Computed values

Compound & Space group & System & observed & Functional & Remark & Result \\
\hline
Ba2Cu2ThTe5 & C2/m & - & - & r2SCAN+rVV10 & - & net magnetization 0.0 μ_B/atom \\
alpha-Sr2VO4 & - & - & highest zone-centre phonon 605 cm⁻¹ (polycrystal, 280 K, Lorentz fit to infrared reflectivity) & harmonic phonons (r2SCAN+U, with PBEsol+U's Born charges) & - & softest zone-centre optic mode frequency (r²SCAN+U, negative when imaginary) 121 cm^-1; r2SCAN+U maximum zone-center phonon frequency without the nonanalytic correction 594 cm^-1; lowest vibrational frequency among modes that double the unit cell (r2SCAN with Hubbard U, negative for an unstable mode) 65 cm^-1; lowest phonon frequency ω_min in r2SCAN+U (negative if imaginary, otherwise set to 0) 0 cm^-1; maximum phonon frequency (r2SCAN+U) 777 cm^-1; average vibrational frequency from r2SCAN with a Hubbard U correction 301 cm^-1 \\
Li9BaPd3 & C2/m & (001) facet & - & RPBE & - & E_ad of H using RPBE -0.46 eV \\
Y2P4O13 & C2/c & - & - & r2SCAN+rVV10 & - & ρ_calc 3.49 g/cc; energy relative to the most stable decomposition products 21 meV atom⁻¹; E_coh 6.08 eV/atom \\
Cu2HgSiTe2Se2 & C2 & - & - & HSE06+D3 & - & computed band gap E_g 1.0 eV \\
Mn2Al5 & P6_3/mmc & (0001) facet & - & RPBE & - & E_ad of N using RPBE -0.90 eV \\
Ta2GaN & P6_3/mmc & dilute Rh dopant & - & r2SCAN meta-GGA & - & Ga-site substitutional solution enthalpy of Rh -0.03 eV; ΔH_sol(Rh on Ga site) at saturation 1.49 eV; volume change per Rh atom substituting for Ga 1.1 Å³ \\
SrAg2GeS4 & I222 & - & - & DD-r2SCANH with spin-orbit coupling & - & DD-r²SCANH direct–fundamental gap difference E_g,dir − E_g 0.17 eV \\
Ba4Au7ScF32 & P1 & - & - & HSE06 hybrid DFT & - & computed band gap E_g 4.4 eV \\
CaCF6 & Fm-3m & spin-restricted & - & r2SCAN0 & - & E_f -2.1 eV/atom \\
CrTiBr6 & P-31c & - & - & r2SCAN+U+rVV10 & - & bulk modulus B_0 18 GPa \\
YTaGe & P4/nmm & - & - & DFT (PBEsol) & - & maximum atomic magnetic moment μ_max 0.17 μB; magnetisation μ_0M 0.10 T; absolute spin polarisation at the Fermi level 10 %; energy advantage of parallel spin alignment over the best alternative arrangement 5 meV per magnetic atom \\
FeCo2 & I4/mmm & elements: metals & - & r2SCAN meta-GGA & - & lowest E_f (antisite pair) 0.30 eV \\
ZrCd7Sb16 & C2 & (13-2) facet & - & r2SCAN meta-GGA & - & surface energy per unit area 0.3 J/m² \\
perovskite KMgF3 & - & - & - & r2SCAN meta-GGA & - & net magnetization 0.0 μ_B/atom \\
BaSn3S4 & Pm & - & - & G0W0@r2SCAN (with r2SCAN's spin-orbit coupling added) & - & computed lowest direct energy gap at the G0W0 level including spin–orbit interaction 1.45 eV; computed minimum direct gap minus fundamental gap from G0W0 with spin-orbit coupling 0.01 eV \\
Ca4ReN4 & P-1 & (221) facet & - & r2SCAN meta-GGA & - & surface energy per unit area 0.6 J/m² \\
V2SnC MAX phase & - & spin-restricted & - & r2SCAN meta-GGA & - & bulk modulus B_0 150 GPa \\
Ir2HfIn & I4/mmm & - & - & r2SCAN meta-GGA & - & ρ_calc 16.70 g/cc; energy relative to the most stable decomposition products -12 meV atom⁻¹; E_coh 6.51 eV/atom; electronic DOS g(E_F) 0.21 per eV per atom \\
h-ScRuSi & - & - & - & r2SCAN meta-GGA & - & net magnetization 0.0 μ_B/atom \\
La3Pd4Ga4 & Immm & - & - & r2SCAN meta-GGA & - & E_ads(O) from r2SCAN -2.17 eV \\
Sc2N & P-3m1 & (01-11) facet & - & r2SCAN meta-GGA & - & surface energy per unit area 1.4 J/m² \\
Ti2SnO6 & C2/m & - & - & HSE06 hybrid DFT & - & volume 11 Å³/atom \\
Zn8Ti7SiN16 & P1 & - & - & r2SCANh & - & volume 12 Å³/atom \\
WSiO5 & Cc & - & - & r2SCAN meta-GGA & - & volume 13 Å³/atom \\
Zr5NiSn3 & P6_3/mcm & (11-20) facet, spin-restricted & - & DFT (PBEsol) & - & vacuum work function 4.2 eV \\
Ca3V2O7 & Cmc21 & - & - & r2SCAN+U & - & ρ_calc 4.00 g/cc \\
Cu16AsP15N32 & I-4 & - & - & r2SCANh & - & computed band gap E_g 3.0 eV \\
Ta6O & C2/m & - & - & r2SCAN meta-GGA & with most of the surface rearranged & elongation of the equilibrium crystal shape 1.03; flatness of the equilibrium crystal shape 1.037; relative area of the most exposed facet family in the Wulff construction 15 %; surface energy weighted by Wulff facet area fractions 2.55 J/m²; 5 nm particle formation energy -0.295 eV/atom; equilibrium morphology sphericity 0.95 \\
Nb4AlC2 & P6_3/mmc & - & - & r2SCAN meta-GGA & - & bulk modulus B_0 205 GPa \\
CaCu5-type ThNi5 & - & - & - & r2SCAN meta-GGA & - & maximum atomic magnetic moment μ_max 0.41 μB; magnetisation μ_0M 0.19 T; absolute spin polarisation at the Fermi level 49 %; energy advantage of parallel spin alignment over the best alternative arrangement 17 meV per magnetic atom \\
pyrochlore Lu2V2O7 & Fd-3m & double counting: following, kelvin: 1000 & - & r2SCAN+DMFT at 1000 K, paramagnetic & - & largest persistent on-site moment along one axis in the paramagnetic DMFT solution 0.98 μB \\